GeO₁₂Si₄Sn (space group C2, monoclinic)
functional: rigid-ion Morse (force field)
average volume per atom: 14.3 Å^3/atom

GePtSiZr (space group Pmn2₁, orthorhombic)
functional: DFT-PBE
average volume per atom: 17.4 Å^3/atom

S₄SnTi (space group Imma, orthorhombic)
functional: PET-OMAD-S (machine-learned potential)
average volume per atom: 21.1 Å^3/atom

CsKNaAlH6 (space group F-43m)
functional: PBEsol+D3(BJ)
average volume per atom: 13.4 Å^3/atom

CdP₄ (space group P2₁/c, monoclinic)
functional: DFT-PBEsol
average volume per atom: 20.1 Å^3/atom
lab value: volume = 20.67 Å³/atom (diffraction)

VNiSi (space group F-43m)
functional: DFT-PBEsol
average volume per atom: 13.3 Å^3/atom

Cs₄I₁₂PbSn₃ (space group I4/m, tetragonal)
functional: PET-MAD-S 1.6 (machine-learned potential)
average volume per atom: 47.9 Å^3/atom

orthorhombic GeS
functional: DFT (LDA)
average volume per atom: 19.5 Å^3/atom
lab value: volume = 20.48 Å³/atom (diffraction)

BaSrF4 (space group P4/mmm)
functional: DFT (LDA)
average volume per atom: 16.8 Å^3/atom

ordered Al₀.₂In₀.₆Ga₀.₂P (space group Pm, monoclinic)
functional: MACE-MPA-0+D3(BJ) (machine-learned potential)
average volume per atom: 23.6 Å^3/atom

ordered Sn₀.₅Ge₀.₅O₂ (space group C2, monoclinic)
functional: PBE+D3
average volume per atom: 18.6 Å^3/atom

Al₃BIn₅N₁₂Sc₃ (space group P31m, trigonal)
functional: DFT (r2SCAN)
average volume per atom: 12.9 Å^3/atom

normal spinel O₄SnZn₂
functional: rigid-ion Morse (force field)
average volume per atom: 11.2 Å^3/atom

GeSiCSn (space group R3m)
functional: DFT-PBEsol
average volume per atom: 18.4 Å^3/atom

ordered In₀.₅Al₀.₅Sb (space group Cm, monoclinic)
functional: PET-OMat-S+D3(BJ) (machine-learned potential)
average volume per atom: 32.0 Å^3/atom

Al₆AsP₅ (space group P31m, trigonal)
functional: RPBE
average volume per atom: 21.7 Å^3/atom

ordered CsGaBr₁.₅Cl₁.₅ (space group Fmm2, orthorhombic)
functional: MACE-MPA-0 (machine-learned potential)
remark: doubtful: it relaxed to a cell whose proportions differ from the given one's by over 8%
average volume per atom: 35.4 Å^3/atom

GaLiO₂ (space group Pna2₁, orthorhombic)
functional: SevenNet-0 (machine-learned potential)
average volume per atom: 11.2 Å^3/atom
lab value: volume = 10.75 Å³/atom (diffraction)

Si4GeC3 (space group Cm)
functional: PET-MAD-S 1.6 (machine-learned potential)
average volume per atom: 12.5 Å^3/atom

YTaO4 (space group P21)
functional: DFT-PBE
average volume per atom: 12.2 Å^3/atom
lab value: YTaO4 (P2/c): volume = 12.21 Å³/atom (diffraction)

ordered InSb₀.₁₂₅P₀.₃₇₅As₀.₅ (space group R3m, rhombohedral)
functional: PET-OMAD-S (machine-learned potential)
average volume per atom: 27.9 Å^3/atom

Li3Cl2Br (space group Immm)
functional: DFT-PBEsol
average volume per atom: 17.4 Å^3/atom

stannite CuGaS₄Zn₂
functional: DFT-PBEsol
average volume per atom: 18.8 Å^3/atom
lab value: volume = 19.03 Å³/atom (299 K, diffraction)

Ge
functional: DFT-PBEsol
average volume per atom: 23.0 Å^3/atom
lab value: volume = 22.63 Å³/atom (diffraction)

AlNO₄ (space group P2₁, monoclinic)
functional: DFT-PBEsol
average volume per atom: 11.1 Å^3/atom

AlSb (space group F-43m)
functional: WC
average volume per atom: 29.1 Å^3/atom
lab value: volume = 28.86 Å³/atom (diffraction)

3C-SiC (space group F-43m)
functional: vdW-DF-cx
average volume per atom: 10.6 Å^3/atom
lab value: volume = 10.35 Å³/atom (diffraction)

quartz-type GeO₂
functional: PET-OMAD-S (machine-learned potential)
average volume per atom: 13.6 Å^3/atom
lab value: volume = 13.53 Å³/atom (diffraction)

luzonite Al₀.₂₅Ga₀.₇₅As
functional: DFT-PBE
average volume per atom: 23.9 Å^3/atom

HfNbO₄ (space group Pmmn, orthorhombic)
functional: DFT (r2SCAN)
average volume per atom: 10.8 Å^3/atom

Cd₃Mg₃S₂Se₄ (space group Cm, monoclinic)
functional: LAK
average volume per atom: 27.1 Å^3/atom

AlO₇ScSi₂ (space group C2, monoclinic)
functional: DFT (r2SCAN)
average volume per atom: 10.4 Å^3/atom